ZrAl4C4 in P-3m1 by hybrid DFT (HSE06) => calculated energy band gap 0.00 eV
2H-cadmium(II) iodide by r2SCAN+rVV10 => V/N 35.9 Å³/atom; vs measured: CdI2 (P3m1): volume 35.47 Å³/atom (diffraction)
MoZnAl2 in I4/mmm by DFT (r2SCAN) => bulk modulus K 154 GPa
Rh2Te3 in R-3c by DFT (r2SCAN) => E_f -0.43 eV/atom
silicon monophosphide in P63/mmc, #194 by derived from HSE06, and from the study of doping limits (r2SCAN+rVV10, against HSE06's band edges) => separation of the n-type and p-type Fermi-level pinning energies 2.86 eV
(010) HfBeBi surface in Cmcm, #63 by r2SCAN+rVV10 => surface formation energy 0.24 J/m^2
La3YO6 in Ia-3, #206 by derived from a search for surface states (r2SCAN) => semilocal E_g(surface)/E_g(bulk) 89 %
Y3CoO6 in Cmc21, #36 by r2SCAN+U => G 59 GPa, Young's modulus 156 GPa
Tb3Fe2Ni7 in R-3m by DFT (r2SCAN) => E_f -0.33 eV/atom
ZrFeCo in Imma, #74 by DFT (r2SCAN) => mean E_vac for a set of vacancies 2.15 eV
Pb2SnO4 in P42/mbc, neutral O vacancy by DFT (r2SCAN) => vacancy-induced change in total magnetic moment 0.00 μB
(001) Rb2AgNbS4 surface in Fddd, #70 by DFT (r2SCAN) => surface formation energy 0.13 J/m^2
Gd3YO6 in R-3, #148 by DFT (r2SCAN) (remark: without LO-TO splitting) => highest phonon wavenumber at q = 0 (without LO–TO splitting) 605 cm⁻¹
LiZrPd6 in P4/mmm, #123 by DFT (r2SCAN) => V/N 15.3 Å³/atom
VRh in Cmmm by DFT (r2SCAN) (remark: the magnetic order is undecided) => max. atomic moment 0.52 μB, magnetization 0.00 T, absolute spin polarisation at the Fermi level 0.00 %, energetic preference for ferromagnetism over the lowest-lying alternative ordering -4 meV per magnetic atom
FeAlO(PO4) in P21/c by r2SCAN+U (remark: the magnetic order is undecided) => max. atomic moment 3.41 μB, magnetization 0.00 T, energetic preference for ferromagnetism over the lowest-lying alternative ordering 0.0 meV per magnetic atom